DFT results

| Compound | Symmetry | Case | Theory | Remark | Result | experimental value |
|---|---|---|---|---|---|---|
| MnFeNi6 | P4/mmm, #123 | +3.6% (110) biaxial strain, out-of-plane dimension fixed | MEAM (force field) | - | energy relative to the unstrained cell 34.62 meV/atom; mean in-plane stress, positive in tension 12.46 GPa | - |
| Au3AgIn | P3m1, #156 | - | DFT-LDA | - | density of states within about 0.2 eV of the Fermi level 0.322 states/eV per atom; shear modulus (Hill average) 12.37 GPa; Young's modulus (Hill average) 35.96 GPa; elastic constant C11 149.1 GPa; elastic constant C12 134.4 GPa; elastic constant C13 97.57 GPa | - |
| CsLiAu2Cl6 | I-4m2, #119 | under an applied pressure of 3 GPa | r²SCAN | doubtful | theoretical band gap 0.0 eV | - |
| NbMoN2 | P-3m1, #164 | +2.4% (10-10) biaxial strain | r²SCAN | - | volume 11 Å³/atom | - |
| Zn2CdO3 | Cmc21, #36 | +1% (001) biaxial strain | GGA-PBE | - | lowest optical phonon at the zone centre (negative if imaginary) 74.71 cm⁻¹ | - |
| hexagonal molybdenum phosphide | - | - | r²SCAN | - | density of states within about 0.2 eV of the Fermi level 0.372 states/eV per atom; mean Fermi velocity 6.418 10⁵ m/s | - |
| palladium silicide | P-62m, #189 | - | GGA-PBEsol | - | energy of formation -0.8 eV/atom | formation enthalpy = -240.2 kJ/mol |
| calcite-type scandium borate | - | - | CHGNet 0.3.0 (machine-learned potential) | - | volume 10 Å³/atom | volume = 9.93 Å³/atom (diffraction) |
| cubic PbZrO3 | Pm-3m | - | revTPSS | - | shear modulus (Hill average) 82.40 GPa; Young's modulus (Hill average) 212.3 GPa; elastic constant C11 327.1 GPa; elastic constant C12 86.74 GPa; elastic constant C44 63.74 GPa | C11 = 212 GPa (cubic perovskite, single crystal, paraelectric phase, 151 K above Tc, slightly clamped, Brillouin light scattering), C44 = 71.3 GPa (cubic perovskite, single crystal, paraelectric phase, about 151 K above the antiferroelectric transition, Brillouin light scattering) |
| Ta9Co2S6 | P-62m | +1.5% biaxial strain in the (0001) plane | r²SCAN | - | density of states within about 0.4 eV of the Fermi level 0.462 states/eV per atom | - |
| lanthanum yttrium oxide | P3m1, #156 | - | GGA-PBE | - | density 6.018 g/cm³; mean distance to the nearest neighbour 2.333 Å; lattice constant a 3.812 Å; lattice constant c 6.047 Å; mean distance from the Y site to its 4 nearest neighbours 2.241 Å | - |
| ScCr5Sn2C2 | I4/mmm, #139 | - | GGA-PBE | - | net moment 0.9 μB/atom | - |
| W3Mo5N8 | Cm, #8 | - | PET-OMat-S (machine-learned potential) | - | lowest optical phonon at the zone centre (negative if imaginary) -58.92 cm⁻¹ | - |
| CsCaIBr2 | P4/mmm | - | GGA-PBE | - | mean electron mass 0.32 m_e | - |
| SnSiGe2 | I-42d, #122 | -1.5% (001) biaxial strain | GGA-PBEsol | - | theoretical smallest direct gap 0.519 eV | - |
| TiTaNbSi6 | P2, #3 | - | SevenNet-l3i5 (machine-learned potential) | - | shear modulus (Hill average) 70.91 GPa; Young's modulus (Hill average) 186.7 GPa; Poisson's ratio (Hill average) 0.317; longitudinal speed of sound in a polycrystal 6.526 km/s; transverse speed of sound in a polycrystal 3.380 km/s; elastic Debye temperature 461.2 K | - |
| gamma-TaNO | - | under uniaxial strain of -1.5% in the [010] direction, other dimensions fixed | SevenNet-0 (machine-learned potential) | - | energy relative to the unstrained cell 3.151 meV/atom; uniaxial stress, positive in tension -4.936 GPa | - |
| indium monotelluride | Fm-3m, #225 | uniaxially strained by -1% along [001] | GGA-PBE | without LO-TO splitting | top optical phonon 89 cm-1 | - |
| cerussite (lead carbonate) | - | +2% (001) biaxial strain, out-of-plane dimension fixed | r2SCAN+rVV10 | - | mean electron mass 0.63 m_e | - |
| Zr2S3Te | P3m1 | +3% biaxial strain in the (0001) plane | r²SCAN | - | theoretical band gap 0.0 eV | - |
| V3CN2 | C2/m, #12 | - | PET-OMat-S (machine-learned potential) | - | volume 9 Å³/atom | - |
| ZrVC2 | P4/mmm, #123 | - | r²SCAN | - | density of states at the Fermi level 0.487 states/eV per atom; mean Fermi velocity 4.084 10⁵ m/s; shear modulus (Hill average) 182.7 GPa; Young's modulus (Hill average) 441.3 GPa; elastic constant C11 486.9 GPa; elastic constant C12 144.9 GPa | - |
| Rh | Fm-3m | - | SevenNet-l3i5 (machine-learned potential) | - | bulk modulus 269 GPa | bulk modulus = 270.4 GPa (298 K, isothermal) |
| GeGa2Te4 | R-3m, #166 | uniaxially strained by +3% along [0001] | rev-vdW-DF2 | - | volume 28 Å³/atom | - |